Formula & Symmetry & experiment & Theory & Shear modulus [GPa] & Young's modulus [GPa] \\
\hline
Nb4Mo10P7S14 & P321 & - & r2SCAN+rVV10 & 24 & 65 \\
HfScSi$_4$ & Amm2 & - & r²SCAN & 90 & 214 \\
magnesium ferrite (MgFe$_2$O$_4$) & Cmcm & MgFe2O4 (alloy, Fd-3m): shear modulus = 80.1 GPa (ultrasonics at 300 MPa) & r²SCAN & 78 & 207 \\
Li3CuF6 & Ia-3 & - & r2SCAN+U & 32 & 81 \\
BiLa$_3$S$_2$ & P$\bar{3}$m1 & - & r2SCAN+rVV10 & 39 & 100 \\
B$_4$C$_2$N$_3$Na & C2/c & - & r²SCAN & 71 & 173 \\
Cl$_{36}$GdLiPb$_4$Th$_6$ & P3 & - & r2SCAN+rVV10 & 8 & 22 \\
CuGe2N3 & Cmc21 & - & r2SCAN+rVV10 & 87 & 226 \\
Rb3Al3TiO8 & Pnma & - & r2SCAN+rVV10 & 34 & 85 \\
B$_4$N$_4$NiPd$_3$Sr$_4$ & P$\bar{4}$2m & - & r²SCAN & 58 & 148 \\
AuCu3-type YIn3 & Pm-3m & - & r²SCAN & 28 & 72 \\
B$_3$PS$_3$ & C222$_1$ & - & r²SCAN & 96 & 223 \\
TmTaC2 & Pnma & - & r²SCAN & 112 & 281 \\
Ba6BiSc(BO3)6 & R-3 & - & r2SCAN+rVV10 & 39 & 101 \\
K$_2$O$_4$PdZn$_2$ & P4$_2$/m & - & r²SCAN & 24 & 63 \\
O$_6$PdSn$_2$Sr & Cmmm & - & r2SCAN+rVV10 & 76 & 199 \\
Ca$_3$MgTe$_4$ & Pm$\bar{3}$m & - & r²SCAN & 27 & 67 \\
Ca$_7$O$_{10}$Sc$_2$ & P$\bar{1}$ & - & r²SCAN & 78 & 192 \\
LaMg$_2$N$_4$Ta & I$\bar{4}$2m & - & r²SCAN & 53 & 139 \\
Fe$_2$Mn$_6$N$_9$Nb & C2/m & - & r²SCAN & 111 & 278 \\
wurtzite cadmium(II) telluride & P6$_3$mc & CdTe (F-43m): shear modulus = 14 GPa (polycrystal, 298 K), Young's modulus = 38 GPa (polycrystal, 298 K) & r2SCAN+rVV10 & 13 & 35 \\
BOTi$_3$ & Cmcm & - & r²SCAN & 128 & 319 \\
CoFe$_2$Mn & I4/mmm & - & r²SCAN & 85 & 216 \\
BiAlO3 & I4/m & - & r²SCAN & 56 & 138 \\
Se$_3$Te$_6$TlZn$_8$ & P1 & - & r2SCAN+rVV10 & 22 & 57 \\
Ca$_6$HfO$_8$ & Fm$\bar{3}$m & - & r²SCAN & 74 & 181 \\
ordered AlSe$_{0.25}$S$_{0.75}$ & P6$_3$/mmc & - & r2SCAN+rVV10 & 20 & 50 \\
PdS$_8$W$_4$ & P6$_3$mc & - & r²SCAN & 38 & 97 \\
vanadium hemicarbide (V$_2$C) & P$\bar{3}$m1 & - & GGA-PBEsol & 78 & 210 \\
Al$_2$Fe$_3$Nb$_3$ & R$\bar{3}$m & - & r²SCAN & 82 & 211 \\
C$_4$TcW$_3$ & P$\bar{6}$m2 & - & r²SCAN & 294 & 708 \\
Cr$_4$LiN$_5$ & R$\bar{3}$m & - & r²SCAN & 121 & 302 \\